Computed values

AuAg$_2$Sn$_2$ (space group Pmma), same cell size and shape as AuCo$_2$Sn$_2$; r2SCAN meta-GGA; DOS near E$_F$ (about ±0.2 eV) 0.310 states/eV per atom
LaMg5Ga2 (space group Immm); SevenNet-0 (machine-learned potential); bulk modulus B 40 GPa
La2In2Ge2O (space group I4/mmm); DFT (PBEsol); volume per atom 23.0 A^3/atom
C14H16Cl2N2O6 (space group P-1), at 1.5 GPa; GW (G0W0@r2SCAN); computed band gap E$_g$ 3.95 eV
La$_2$AgAuO$_4$ (space group P$\bar{1}$), +2% strain along the [010] axis, no transverse cell relaxation; DFT (PBEsol) (remark: doubtful); harmonic mean of the directional hole effective masses 0.762 m₀
HfFePtSi$_2$ (space group I$\bar{4}$m2); PET-OMat-S (machine-learned potential); bulk modulus B 186 GPa
CaMg2AsSb (space group P3m1); r2SCANh; computed band gap E$_g$ 1.79 eV
Re$_{13}$Fe$_3$ (space group Amm2); MACE-MPA-0 (machine-learned potential); min. optical phonon freq. at Γ (imag. as negative) 37.68 cm-1
CaPdSn6 (space group P4/mmm); r2SCAN meta-GGA; computed band gap E$_g$ 0.00 eV
IrCo$_6$Pt$_5$ (space group Cmmm); PBEsol+DMFT; max. long-lived d moment (PM state) 1.175 μ_B; maximum instantaneous local moment of a d shell 1.779 μ_B; quasiparticle mass renormalization 2.589
HfTa$_2$N (space group P4/nmm); PET-OMAD-S (machine-learned potential); bulk modulus B 202 GPa
Ta3Cu5 (space group P4/mmm), +2.4% biaxial strain in the (001) plane; MACE-MPA-0 (machine-learned potential); energy relative to the unstrained structure 7.378 meV/atom; mean in-plane normal stress in the tension-positive convention 3.128 GPa
TaPt$_6$Ga (space group P4/mmm); PET-MAD-S 1.6 (machine-learned potential); VRH shear modulus G 85.31 GPa; VRH-averaged elastic modulus E 223.5 GPa; c$_{11}$ 306.2 GPa; c$_{12}$ 141.9 GPa; c$_{13}$ 145.8 GPa; c$_{33}$ 287.0 GPa
La3Cu2O7 (space group I4/mmm), on the lattice of La3Pd2O7; r2SCAN meta-GGA; DOS near E$_F$ (about ±0.4 eV) 0.212 states/eV per atom
SiGe7N16 (space group R-3); HSE06 hybrid DFT; computed minimum direct band gap 4.424 eV
MnFe$_2$PtCo$_2$ (space group Cmmm); PBEsol+DMFT (remark: doubtful: the cells may differ in a second way, such as a distortion that only some of them made, so their differences needn't come from the stated change); max. long-lived d moment (PM state) 3.536 μ_B; maximum instantaneous local moment of a d shell 3.698 μ_B
HgCu$_5$ (space group P4/mmm); DFT (PBEsol); min. optical phonon freq. at Γ (imag. as negative) 73.66 cm-1
Ni$_5$Au$_3$ (space group Cmmm); SevenNet-0 (machine-learned potential) (remark: without LO-TO splitting); highest phonon wavenumber at q = 0 (without LO–TO splitting) 201 cm-1
HfZr$_2$VN$_4$ (space group C2), FM; DFT (PBEsol); DOS near E$_F$ (about ±0.4 eV) 0.443 states/eV per atom; spin polarisation in the vicinity of the Fermi level 19.26 %; largest local spin magnetic moment μ$_{spin}$ 1.020 μ_B
Pb4Sn3S7 (space group R3m); HSE06 hybrid DFT; computed band gap E$_g$ 0.28 eV
HgInTeI (space group P3m1); MACE-MPA-0+D3(BJ) (machine-learned potential); min. optical phonon freq. at Γ (imag. as negative) 21.10 cm-1
hydrogen chloride (space group Fm$\bar{3}$m), P = 1.5 GPa; rev-vdW-DF2; volume per atom 11.2 A^3/atom; vs measured: HCl (Cmc21) at ambient pressure: volume 19.77 Å³/atom (diffraction)
Li$_2$CdSi (space group Fm$\bar{3}$m); rVV10; enthalpy of formation -0.12 eV atom⁻¹
Te$_2$Se (space group P6$_3$mc), uniaxially strained by +1.5% along [0001]; HSE06+D3; computed band gap E$_g$ 0.90 eV